DFT results

HgPb2Br4 (space group C2/m) by DFT (r2SCAN) → calculated largest energy gap near the Fermi level 1.878 eV, calculated energy separation between the highest filled and lowest empty states 1.878 eV
AgInGa4Te8 (space group C2), As substituting for Te (site 1 of 4), 6.25% As by WC → calculated largest energy gap near the Fermi level 0.314 eV, calculated energy separation between the highest filled and lowest empty states 0.000 eV
Ga2Te5 (space group I4/m) by hybrid DFT (HSE06) → calculated largest energy gap near the Fermi level 1.658 eV, calculated energy separation between the highest filled and lowest empty states 1.658 eV [expt.: Ga2Te5 (I4/m): smallest direct gap = 1.36 eV (film, optical absorption corrected for scattering)]
Ba2BiTaO6 (space group R-3), Na substituting for Ta, 1 in 4 by DFT-LDA → calculated largest energy gap near the Fermi level 1.649 eV, calculated energy separation between the highest filled and lowest empty states 0.000 eV [expt.: Ba2BiTaO6 (R-3): band gap = 3.2 eV (film, 40 nm, optical absorption)]
t-LaVO4, substitutional H on the O site, 3.12% H doping by DFT (PBEsol) (remark: doubtful) → calculated largest energy gap near the Fermi level 2.971 eV [expt.: undoped LaVO4 (monoclinic monazite, P21/c): band gap = 3.4 eV (powder, 300 K, diffuse reflectance)]
orthorhombic MgSiN2 (space group Pna21), substitutional Y on the Mg site, 1 out of 8 by MGGAC → calculated largest energy gap near the Fermi level 4.340 eV, calculated energy separation between the highest filled and lowest empty states 0.078 eV [expt.: undoped MgSiN2 (Pna21): band gap = 5.6 eV (X-ray emission and absorption)]
chalcopyrite ZnSiP2 (space group I-42d), Cl substituting for P, 1 in 16 by DD-r²SCANH (remark: doubtful) → calculated largest energy gap near the Fermi level 0.968 eV [expt.: ZnSiP2 (chalcopyrite, I-42d): band gap = 2.13 eV (300 K, pseudodirect, undoped)]
BiS2 (space group C2/m), Sb substituting for Bi (site 1 of 2), 1 in 12 by r²SCANh → calculated largest energy gap near the Fermi level 1.791 eV, calculated energy separation between the highest filled and lowest empty states 1.791 eV [expt.: BiS2 (monoclinic high-pressure phase, C2/m): band gap = 1.1 eV (powder, UV-Vis-NIR spectroscopy)]